Task: estimate the r2SCAN result for a (1 0 0) slab of CdZn<sub>4</sub>Te<sub>5</sub> in I-4, #82 (14.6 Å film).
Answer: calculated smallest direct gap 1.629 eV

Q: What does GW (G₀W₀@PBEsol) give for KCuH<sub>2</sub> in C2/m, #12?
A: The calculated smallest direct gap is 2.666 eV.

Q: What does MS-PBEl give for MgCsBr₃ in P6₃/mmc, #194?
A: The calculated smallest direct gap is 4.914 eV.

Q: What does MGGAC give for a (1 1 0) slab of Fr<sub>5</sub>Br<sub>2</sub>I<sub>3</sub> in C2/m, #12 (10.1 Å film)?
A: The calculated smallest direct gap is 4.747 eV.

Task: estimate the HSE06+D3 result for a sheet of Sn3O4 in P21/c (2 layers).
Answer: calculated smallest direct gap 2.913 eV

Task: estimate the LDA result for a (0 1 0) slab of Ga<sub>3</sub>Al<sub>2</sub>PAs<sub>4</sub> in Cm, #8 (8.0 Å film).
Answer: calculated smallest direct gap 1.112 eV

Q: What does HSE06 give for CaLaAgSe<sub>3</sub> in P2<sub>1</sub>/m, #11?
A: The calculated smallest direct gap is 1.613 eV.

Task: estimate the HISS+SOC result for a (0 1 0) slab of CdHg<sub>2</sub>S<sub>3</sub> in Cc, #9 (6.2 Å film).
Answer: calculated smallest direct gap 2.320 eV

Task: estimate the r2SCAN+D3(BJ) result for a nanosheet of GaSeF in Pnnm, #58 (1 layer).
Answer: calculated smallest direct gap 3.612 eV

Q: What does HSE06 give for the (010) surface of α-OsP4 in P21/c (18.7 Å film)?
A: The calculated smallest direct gap is 1.142 eV.
Experimentally, bulk OsP4 (h, triclinic, P-1) has a band gap of 0.6 eV (powder, 450 to 500 K, thermal gap, twice the resistivity activation energy, resistivity vs temperature).

Task: estimate the HSEsol result for a (0 1 0) slab of PbCd<sub>2</sub>ZnSe<sub>4</sub> in Cm, #8 (8.5 Å film).
Answer: calculated smallest direct gap 2.094 eV

Task: estimate the HSEsol+SOC result for a (0 1 0) slab of AgBi<sub>2</sub>S<sub>3</sub>F in P2<sub>1</sub>/m, #11 (5.9 Å film).
Answer: calculated smallest direct gap 1.435 eV

Task: estimate the HSE12s result for a (0 1 0) slab of Ba<sub>2</sub>SiO<sub>4</sub> in P2<sub>1</sub>/m, #11 (14.2 Å film).
Answer: calculated smallest direct gap 5.006 eV

Q: What does HISS give for In<sub>4</sub>AlPSb<sub>4</sub> in Imm2, #44?
A: The calculated smallest direct gap is 0.727 eV.

Q: What does HSE12 give for the (001) surface of AgSbS2 in P2/c (10.8 Å film)?
A: The calculated smallest direct gap is 2.354 eV.
In the lab, bulk AgSbS2 (miargyrite, monoclinic, Cc) shows a band gap of 1.72 eV (powder, diffuse reflectance spectroscopy).

Task: estimate the HSE06 result for tetragonal AgTaO<sub>3</sub>.
Answer: calculated smallest direct gap 3.218 eV